First-principles data

1. USbTe in P4/nmm, tetragonal: HSE03 calculated band gap 0.00 eV; vs experiment: band gap = 0 eV (a metal, no gap)
2. KCsTeF6 in P312, trigonal: DFT-PBEsol lowest photon energy hν with α ≥ 10 μm⁻¹ 4.301 eV, optical reflectivity at a wavelength of 589 nm 5.590 %, RI at 589 nm 1.619, absorption index k at 589 nm 0.000, RI at 193 nm 1.637, absorption index k at 193 nm 0.001
3. Hf2TiVO8 (hafnium titanium vanadium oxide) in Pmm2, orthorhombic, at 1.5 gigapascals: SCAN DOS near EF (about ±0.4 eV) 0.122 states/eV per atom, spin polarisation near the Fermi level 99.30 %, maximum spin magnetic moment on a single atom 1.026 μ_B
4. Lu2SiSe in R-3m: AM05 formation energy from the elements -1.20 eV/atom